| crystal | space group | case | functional | remark | result | expt. |
|---|---|---|---|---|---|---|
| α-quartz SiO2 | P3121 | -2% biaxial strain in the (0001) plane | DFT (PBEsol) | - | strain normal to the (0001) plane 0.406 % | - |
| tetragonal HfO₂ | - | -1% (001) biaxial strain | mBJ | - | calculated smallest direct gap 6.401 eV | unstrained HfO2 (monoclinic, P21/c): smallest direct gap 5.61 eV (powder, 300 K, diffuse reflectance) |
| CdZn6O7 | R3m | - | MACE-MPA-0 (machine-learned potential) | - | bulk modulus 119 GPa | - |
| Ba3Al2TiO8 | Cm | +0.5% biaxial strain in the (001) plane | DFT (PBEsol) | - | lattice constant a 14.35 Å; lattice constant b 3.844 Å; lattice constant c 7.829 Å; density 5.178 g/cm³; mean distance to the nearest neighbour 1.980 Å; shortest distance from O to its first shell of neighbours 1.765 Å | - |
| ordered Cd₀.₂Hg₀.₄Zn₀.₄S | Imm2 | +1.5% (010) biaxial strain | DFT (r2SCAN) | - | calculated smallest direct gap 0.991 eV | - |
| RbLaIrO4 | I4mm | -1% biaxial strain in the (100) plane | MACE-MPA-0 (machine-learned potential) | - | volume 14.5 Å³/atom | - |
| ordered HgSe₀.₅Te₀.₅ | R3m | - | LAK | - | volume 34.7 Å³/atom | - |
| ordered Ga₀.₅Al₀.₅P₀.₂₅As₀.₇₅ | Cm | +1% strain applied along the [100] axis | GFN1-xTB (tight binding) | - | energy relative to the unstrained cell 0.680 meV/atom; uniaxial stress, positive in tension 0.959 GPa | - |
| MnSnBi | Fmmm | - | DFT (LDA) | - | density of states within about 0.2 eV of the Fermi level 0.609 states/eV per atom; spin polarisation near the Fermi level -15.76 %; shear modulus (Hill average) 29.67 GPa; Young's modulus (Hill average) 76.80 GPa; largest spin moment on one atom 3.340 μB; Poisson's ratio (Hill average) 0.294 | - |
| AuInI₄ | P3̄m1 | - | DFT (r2SCAN) | - | density of states within about 0.4 eV of the Fermi level 0.797 states/eV per atom | - |
| GeSO3 | P21/m | - | TPSS | doubtful: it includes the strain energy of another functional's geometry | formation energy -1.07 eV/atom | - |
| CrZrN2 | P4/mmm | - | PET-OMat-S (machine-learned potential) | - | volume 10.9 Å³/atom | - |